First-principles data

LaIrSi$_{3}$ (space group I4mm), (100)-oriented surface, thickness t = 8.5 Å; BLYP; density of states within about 0.2 eV of the Fermi level: 0.478 states/eV per atom
GeSiO$_{4}$ (space group P2$_{1}$/c), (010)-oriented surface, thickness t = 8.7 Å; SevenNet-0+D3(BJ) (machine-learned potential); surface energy: 1.29 J/m²
GaAl$_{2}$P$_{3}$ (space group Imm2), (010)-oriented surface, thickness t = 11.6 Å; DFT-r2SCAN; electron affinity: 4.28 eV
ZrTiC$_{2}$ (space group R$\bar{3}$m); DFT-PBEsol; volume: 11.3 Å³ per atom
GeSi$_{2}$N$_{4}$ (space group P2$_{1}$/m), (010)-oriented surface, thickness t = 7.4 Å; DFT-PBE; ionization energy: 5.84 eV
RuNi (space group R$\bar{3}$m), (10$\bar{1}$0)-oriented surface, thickness t = 6.1 Å; PW91; work function: 4.58 eV
vulcanite copper monotelluride; r2SCAN+rVV10; density of states within about 0.4 eV of the Fermi level: 0.347 states/eV per atom
Rh$_{3}$Al (space group P6$_{3}$/mmc), (0001)-oriented surface, thickness t = 6.5 Å; DFT-r2SCAN; density of states within about 0.2 eV of the Fermi level: 1.153 states/eV per atom
Bi$_{2}$O$_{2}$Se (bismuth oxyselenide) (space group I4/mmm), neutral point defect V$_{Bi}$, calculated in a cell of 25 atoms; DFT-PBEsol; computed widest gap near the Fermi level: 1.168 eV; computed gap between filled and empty levels: 0.000 eV
Pd (palladium) (space group Fm$\bar{3}$m); DFT-PBE; volume: 15.3 Å³ per atom; vs measured: volume 14.71 Å³/atom (diffraction)
delafossite silver indium oxide (space group R$\bar{3}$m), (11$\bar{2}$0)-oriented surface, thickness t = 6.6 Å; DFT-PBEsol; surface energy: 0.92 J/m²
InSbTe3, Pb substituting for Sb in a sheet, 25% Pb; PBE+D3(BJ) (remark: doubtful); work function: 4.96 eV
InGa2P3 (space group P21), neutral In vacancy, 24-atom cell; DFT-r2SCAN (remark: doubtful: the moment doesn't fit the electron count, so bands are partly filled on this k-mesh); net spin moment of the cell: 1.556 μB; largest spin moment on one atom: 0.311 μB
NbSiC$_{2}$ (space group R3m); DFT-PBE; formation energy: 0.10 eV per atom
Fe$_{4}$SbAs (space group P4mm), neutral point defect As$_{i}$, 24-atom supercell, elemental reference states; DFT-PBEsol (remark: doubtful); formation energy: 0.79 eV
Fe2PtPd (space group Pmmm); EAM (force field); shear modulus (Hill average): 57.68 GPa; Young's modulus (Hill average): 156.9 GPa
c-boron nitride, (110)-oriented surface, thickness t = 12.8 Å; PBE0@PBE; ionization energy: 7.97 eV
K2PtH6 (space group Fm-3m), neutral K vacancy, 36-atom cell, from the pure elements; MS2 (remark: doubtful: it includes the strain energy of another functional's geometry); formation energy: 5.10 eV
delta′-niobium nitride (space group P6$_{3}$/mmc), (10$\bar{1}$0)-oriented surface, thickness t = 7.8 Å; DFT (LDA); computed band gap: 0.00 eV; vs measured: bulk NbN (δ, cubic, Fm-3m): band gap 0 eV (a metal, no gap)
YScInN$_{3}$ (space group I4mm), neutral point defect V$_{N}$ (next to 1 In, 4 Sc and 1 Y), calculated in a cell of 30 atoms; DFT-PBEsol; computed widest gap near the Fermi level: 0.513 eV; computed gap between filled and empty levels: 0.000 eV
Si5GeN8 (space group Pm), O substituting for N (site 5 of 8), 1 in 16; DFT-r2SCAN; lattice constant a: 7.675 Å; lattice constant b: 2.952 Å; lattice constant c: 7.709 Å; mean distance from the doped site to its 3 nearest neighbours: 1.803 Å; change in volume per atom: 1.175 %
CdCl2-type cobalt chloride, atomically thin sheet, 1-layer; vdW-DF-cx; cleavage energy: 0.29 J/m²
Hg$_{5}$Se$_{2}$Te$_{3}$ (space group C2), (100)-oriented surface, thickness t = 15.4 Å; DFT-PBE; mean distance to the nearest neighbour: 2.670 Å; distance between the film's outermost nuclei: 14.91 Å; shortest distance between two atoms: 2.457 Å
C40 TaSi2 (space group P6222), (0001) surface, 6.6 Å film; r2SCAN+SOC (remark: doubtful: it includes the strain energy of another functional's geometry); surface energy: 2.49 J/m²
Si$_{2}$SnGe (space group P4/mmm), (110)-oriented surface, thickness t = 5.4 Å; DFT-PBEsol (remark: doubtful: it includes the strain energy of another functional's geometry); surface energy: 0.46 J/m²
BeZnO$_{2}$ (space group P3m1), (11$\bar{2}$0)-oriented surface, thickness t = 5.9 Å; DFT-PBE; ionization energy: 6.14 eV
rocksalt zirconium nitride (space group Fm$\bar{3}$m); DFT-r2SCAN; lattice constant a: 4.586 Å; vs measured: a = 4.62 Å (NaCl type (B1))
InAl$_{3}$O$_{6}$ (space group R3); DFT-PBE; hole mass (harmonic mean over directions): 2.227 m_e
InGaPAs (space group R3m), neutral point defect V$_{In}$, 28-atom supercell, elemental reference states; DFT-PBEsol; formation energy: 2.46 eV
HfCl$_{4}$ (hafnium tetrachloride) (space group P2/c); SevenNet-l3i5+D3(BJ) (machine-learned potential); volume: 27.3 Å³ per atom; vs measured: volume 27.35 Å³/atom (diffraction)
wurtzite gallium antimonide, (11$\bar{2}$0)-oriented surface, thickness t = 4.3 Å; DFT-PBEsol; mean distance to the nearest neighbour: 2.596 Å; distance between the film's outermost nuclei: 2.705 Å; shortest distance between two atoms: 2.596 Å
2H-indium arsenide, (10$\bar{1}$0)-oriented surface, thickness t = 14.9 Å; RPBE; electron affinity: 4.07 eV; vs measured: InAs (F-43m): electron affinity 4.9 eV (300 K)